- Fe4PtNi3 in C2/m: PBEsol magnetic moment per atom 1.6 Bohr magnetons per atom
- Cs₂NaLaF₆ in I4/m, No. 87: PBEsol m_e* 0.46 m0
- Ta₂IrAl₅ in C2/m, No. 12, +1.2% [010] uniaxial strain: PET-OMat-S (machine-learned potential) average volume per atom 16 Å3/atom
- Al₂B₂N₃As in R3m, No. 160: PET-OMAD-S (machine-learned potential) lowest q = 0 optical phonon frequency ν_opt (minus sign if imaginary) 117.2 cm^-1
- B2 IrAl in Pm-3m, -0.75% uniaxial strain along [001]: HSE06 E_strain 0.487 meV per atom, uniaxial normal stress (compression negative) -2.151 GPa
- Ti₆NbAl₅ in P2/m, No. 10, [100]–[010] shear strain: +3%: r2SCAN nearest-neighbor distance averaged over all atoms 2.753 Å, smallest first-neighbour distance of aluminum 2.747 Å, first-shell Al bond distance (max.) 3.027 Å
- VCu in Pm-3m, No. 221: HSE06 calculated band-gap energy 0.0 eV
- LiZrNiIn in P4/nmm, No. 129: HISS+SOC (remark: doubtful: it includes the strain energy of another functional's geometry) relative energy E_rel (reference: F-43m ordering) 243.1 meV per atom
- AgCuAu₃Sn₃ in P3m1, No. 156, -3% (10-10) biaxial strain: r2SCAN density of electronic states g(E) within roughly 0.2 eV on either side of the Fermi level 0.384 states/eV per atom, average of the two in-plane principal stresses (tension taken as positive) -2.047 GPa
- Pb₄Sn₃S₆Se in Cm, No. 8, +1% [010] uniaxial strain: SG4 average volume per atom 25 Å3/atom
- Sb₂AsS₂ in C2/m, No. 12: r2SCAN+D3(BJ) cell length a 10.85 Å, cell length b 3.944 Å, cell parameter along the c axis 12.51 Å, density 5.216 g/cc, nearest-neighbor distance averaged over all atoms 2.462 Å, lattice parameter β (conventional cell) 114.5 deg [experimental value: density = 5.21 g/cm³ (paakkonenite)]
- CaMgO₄ in P-1, No. 2, P-1 ordered phase, 58% dissimilar pairs: MACE-MPA-0 (machine-learned potential) average volume per atom 12 Å3/atom
- titanium digermanide in Pnma, No. 62: r2SCAN average volume per atom 16 Å3/atom [experimental value: TiGe2 (Fddd): volume = 15.97 Å³/atom (diffraction)]
- Ru₅Ir in Amm2, No. 38: PET-OMat-S (machine-learned potential) average volume per atom 14 Å3/atom
- SnSeS in P4/mbm, on the lattice of PbSeS: HSE06 density of electronic states g(E) within roughly 0.4 eV on either side of the Fermi level 0.033 states/eV per atom
- C₁₂H₁₂Cl₁₂ in P-1, No. 2: r2SCAN+rVV10 (remark: doubtful) m_e* 2.67 m0